Computed values

[SCC-DFTB+LJ (tight binding)] C, atomically thin sheet, biaxially strained in plane by +1.2% (remark: without LO-TO splitting): highest Γ-point phonon frequency = 1686 cm⁻¹
[PBE] orthorhombic Hf3N2O3 (space group Cmcm), +2.25% [001] uniaxial strain, lateral dimensions fixed: effective mass of electrons = 0.92 mₑ
[MACE-MPA-0 (machine-learned potential)] trigonal K3NaTe2O6 (space group P-3), (0001) in-plane biaxial strain of -1.2%: atomic volume = 18.8 A^3/atom
[PBE] cubic Y2IrNi (space group Fm-3m): density of states N(E) averaged over approximately EF ± 0.2 eV = 0.549 states/eV per atom, Fermi velocity averaged over the Fermi surface = 5.912 10⁵ m/s
[TPSS] Mg2Co3Ni3C2 (space group P4mm): computed energy band gap = 0.00 eV
[PBE] ScRuP (space group P-62m): atomic volume = 15.0 A^3/atom
[TPSS] B2 VMn, shear strain of +1.8% between the [001] and [110] directions: Fermi velocity averaged over the Fermi surface = 5.510 10⁵ m/s, E_strain = 1.304 meV/atom, τ_shear = 1.951 GPa
[MS2] monoclinic AlTaO4 (space group P2/c) (remark: doubtful: it includes the strain energy of another functional's geometry): E_form = -3.08 eV/atom
[r2SCAN+rVV10] rhombohedral GeSb2S4 (space group R3m): volumetric mass density = 4.527 g cm⁻³, average nearest-neighbor distance = 2.640 Å, unit cell dimension a = 3.836 Å, lattice parameter c = 38.39 Å, first-shell ⟨d⟩ at the S site = 2.786 Å
[PBE] monoclinic Lu2Si2O7 (space group C2/m): volumetric mass density = 6.166 g cm⁻³, average nearest-neighbor distance = 1.744 Å, unit cell dimension a = 6.764 Å, b = 8.869 Å, lattice parameter c = 4.761 Å, β (conventional cell) = 102.3 ° [experimental value: density 6.23 g/cm³ (thortveitite type, monoclinic), a = 6.762, b = 8.835, c = 4.711 Å (293 K, X-ray diffraction, on the paper's own axes)]
[LDA] cubic Li2O (space group Pn-3m), under 2 GPa: atomic volume = 10.9 A^3/atom [experimental value: Li2O (Fm-3m) at ambient pressure: volume 8.23 Å³/atom (diffraction)]
[PBE] Sr2FeOsO6 (space group Fm-3m), +3% biaxial strain in the (111) plane, other dimensions held (remark: doubtful): density of states N(E) averaged over approximately EF ± 0.2 eV = 0.546 states/eV per atom, spin polarization around the Fermi energy = 39.92 %, avg. in-plane stress (+ = tension) = 8.671 GPa
[PBE] hexagonal SbIn2Bi3 (space group P-6m2): unit cell dimension a = 4.316 Å, lattice parameter c = 12.05 Å, volumetric mass density = 8.357 g cm⁻³, average nearest-neighbor distance = 3.177 Å, d_min(Sb–first shell) = 3.208 Å, d_max from Sb to its first coordination shell = 3.208 Å
[PBEsol] orthorhombic FePtNi6 (space group Pmm2): total magnetic moment per atom = 0.89 μB/atom
[LDA] hexagonal IrCo3 (space group P-6m2), (0001) in-plane biaxial strain of -2%: density of states N(E) averaged over approximately EF ± 0.2 eV = 1.282 states/eV per atom, Fermi velocity averaged over the Fermi surface = 2.672 10⁵ m/s, spin polarization around the Fermi energy = 5.06 %, largest local magnetic moment (spin contribution) = 1.581 μ_B
[GW (G0W0@PBE)] trigonal InGa5P3As3 (space group P3m1), under 4.5 GPa: computed energy band gap = 1.60 eV
[WC] Ti3W3C5 (space group Cm), +2.4% biaxial strain in the (001) plane: density of states N(E) averaged over approximately EF ± 0.4 eV = 0.373 states/eV per atom
[r²SCAN] monoclinic Nb3CN2 (space group C2/m): unit cell dimension a = 16.33 Å, b = 3.128 Å, lattice parameter c = 5.447 Å, volumetric mass density = 8.064 g cm⁻³, average nearest-neighbor distance = 2.187 Å, β (conventional cell) = 109.3 °
[PBE+D3(BJ)] orthorhombic W2MoReS8 (space group Pmm2), -0.75% [100] uniaxial strain: d_max from Re to its first coordination shell = 2.403 Å, mean transverse normal strain = 0.181 %
[PBEsol] tetragonal TiCo2Al (space group P4/mmm), -2.4% [001] uniaxial strain, lateral dimensions fixed (remark: without LO-TO splitting): highest Γ-point phonon frequency = 433 cm⁻¹
[PBE] rhombohedral AgAl7 (space group R-3m), using the CuAl7 cell parameters: density of states N(E) averaged over approximately EF ± 0.2 eV = 0.369 states/eV per atom
[PBE+D3(BJ)] monoclinic HfZrCl4F4 (space group P2) (remark: without LO-TO splitting): highest Γ-point phonon frequency = 662 cm⁻¹
[PBE+U] rhombohedral SrNi3O4 (space group R-3c): E_form = -1.39 eV/atom
[LDA] marcasite FeS2 (space group Pnnm), (001) in-plane biaxial strain of -1%: static εr = 26.1 [experimental value: unstrained FeS2 (Pa-3): static permittivity 26.31 (infrared reflectivity oscillator fit)]